Calculated properties

When ordered BaSe0.75Te0.25 (I4/mmm) is calculated with r²SCAN+D3(BJ), the enthalpy of formation is -2.32 eV/atom.
When Nb2NiAl3 (P63/mmc) is calculated with PET-OMat-S (machine-learned potential) (remark: without LO-TO splitting), the ω_max(Γ) is 516 cm⁻¹.
We ran GGA-PBEsol on WCu2Al (P4/mmm) and found that its enthalpy of formation is 0.05 eV/atom.
When Hf2ZrSnSe8 (C2/m) is calculated with vdW-DF-C09 (remark: doubtful: it includes the strain energy of another functional's geometry), the enthalpy of formation is -1.10 eV/atom.
We ran MACE-MPA-0 (machine-learned potential) on Pb2Sn2SeTe3 (R3m) (+1% biaxial strain in the (0001) plane) (remark: without LO-TO splitting) and found that its ω_max(Γ) is 148 cm⁻¹.
When TaInO2 (R-3m) is calculated with MS-B86bl, the enthalpy of formation is -1.51 eV/atom.
When Nb2GaC MAX phase (P63/mmc) (+2.4% biaxial strain in the (10-10) plane) is calculated with r²SCAN, the density of states within about 0.2 eV of the Fermi energy is 0.434 states/eV per atom, the elastic strain energy is 17.43 meV per atom and the average in-plane normal stress (+ tensile, − compressive) is 7.894 GPa.
We ran LAK on Y2O2Te (I4/mmm) and found that its volume is 19.8 Å³ per atom.
We ran rev-vdW-DF2 on 3R-WSe2 (-0.5% biaxial strain in the (0001) plane) and found that its elastic strain energy is 0.940 meV per atom and its average in-plane normal stress (+ tensile, − compressive) is -1.129 GPa.
We ran HSE on Ag2HgGeS2Te2 (Fmm2) (remark: doubtful) and found that its calculated lowest direct bandgap is 0.611 eV.
When Sn2SiGeO8 (I-4m2) is calculated with SevenNet-0 (machine-learned potential), the enthalpy of formation is -1.84 eV/atom.
We ran GGA-PBEsol on Ca3PBr3 (Pm-3m) and found that its hole effective mass (harmonic mean over directions) is 0.377 m_0, its GH is 25.76 GPa, its polycrystalline Young's modulus (Hill) is 63.63 GPa, its elastic modulus C11 is 95.27 GPa and its elastic modulus C12 is 12.44 GPa.
When Ca2Sn4SeS5 (Cmmm) is calculated with HSE, the enthalpy of formation is -0.99 eV/atom.
When ZrNi6Al (P4/mmm) is calculated with DFT-LDA, the volume is 11.3 Å³ per atom.
When SnPbAuBr7 (P1) is calculated with GGA-PBEsol (remark: doubtful), the conduction-band effective mass is 0.93 m_0.
When InGa3AlAs2Sb3 (Cm) is calculated with GGA-PBEsol, the volume is 27.2 Å³ per atom.
When MoRuHg (I4mm) is calculated with HSE12s, the Debye temperature derived from elastic moduli is 322.8 K.
When NaLi2YP2 (P-3m1) is calculated with mBJ, the conduction-band effective mass is 0.55 m_0.
When GeAs2Te4 (R-3m) (-2.4% uniaxial strain along [1-100]) is calculated with r²SCAN+rVV10, the lattice parameter c is 40.70 angstrom, the ρ_calc is 6.326 g/cm³, the average nearest-neighbour interatomic distance is 2.848 angstrom, the smallest first-neighbour distance of tellurium is 2.799 angstrom, the longest Te bond length in the first coordination shell is 2.991 angstrom and the average lateral strain is 0.791 %. Measurements on unstrained GeAs2Te4 (trigonal, R-3m) find a = 4.083, c = 40.38 Å and a density of 6.26 g/cm³ (X-ray density).
When CdAgBi (P63mc) (on the lattice of SrAgBi) is calculated with mBEEF, the density of states within about 0.2 eV of the Fermi energy is 0.239 states/eV per atom.
When CuInSiS4 (I-4) (-1% biaxial strain in the (001) plane) is calculated with r²SCAN, the lattice parameter a is 5.540 angstrom, the lattice parameter c is 9.864 angstrom, the ρ_calc is 3.671 g/cm³, the average nearest-neighbour interatomic distance is 2.208 angstrom, the smallest first-neighbour distance of copper is 2.296 angstrom and the longest Cu bond length in the first coordination shell is 2.296 angstrom.
When HfPt2S5Se (P3m1) is calculated with r²SCAN+D3(BJ), the ρ_calc is 7.340 g/cm³, the average nearest-neighbour interatomic distance is 2.453 angstrom, the lattice parameter a is 3.598 angstrom, the lattice parameter c is 16.30 angstrom and the average of the 6 shortest interatomic distances from the Pt site is 2.420 angstrom.
When InGeBi (Cm) is calculated with SevenNet-0 (machine-learned potential) (remark: doubtful: it relaxed to a cell whose proportions differ from the given one's by over 8%; without LO-TO splitting), the ω_max(Γ) is 88 cm⁻¹.
When GaAl3N3P (Cm) (+3% biaxial strain in the (010) plane) is calculated with HSE, the calculated band gap is 0.00 eV.
We ran GGA-PBEsol on Ru2PtNi (Pmm2) and found that its ν_VRH is 0.271, its longitudinal wave velocity of the polycrystalline aggregate is 5.979 km s⁻¹, its polycrystalline shear wave velocity is 3.352 km s⁻¹ and its Debye temperature derived from elastic moduli is 471.3 K.
We ran SCAN+rVV10 on W2MoS5Se (Cm) and found that its enthalpy of formation is -0.88 eV/atom.
When omega-Nb (P6/mmm) is calculated with GGA-PBEsol, the volume is 17.9 Å³ per atom. Measurements on Nb (Im-3m) find a volume of 18.56 Å³/atom (diffraction).
When Al2B2P3As (P3m1) is calculated with BEEF-vdW, the minimum optical phonon frequency ω_min at the Γ point (imaginary modes negative) is 64.33 cm⁻¹.
We ran r²SCAN on MgYZn2Hg (I-4m2) and found that its volume is 20.3 Å³ per atom.
We ran evGW@r²SCAN on Sb2SnSe5 (P1) (-2.4% biaxial strain in the (001) plane, other dimensions held) and found that its calculated band gap is 2.41 eV.
When ZrAuCd4 (P6/mmm) is calculated with HSE, the enthalpy of formation is -0.10 eV/atom.
When La4TeSe3Cl4 (Fmm2) is calculated with HSE06+D3(BJ) (remark: doubtful: it relaxed to a cell whose proportions differ from the given one's by over 8%), the volume is 29.8 Å³ per atom.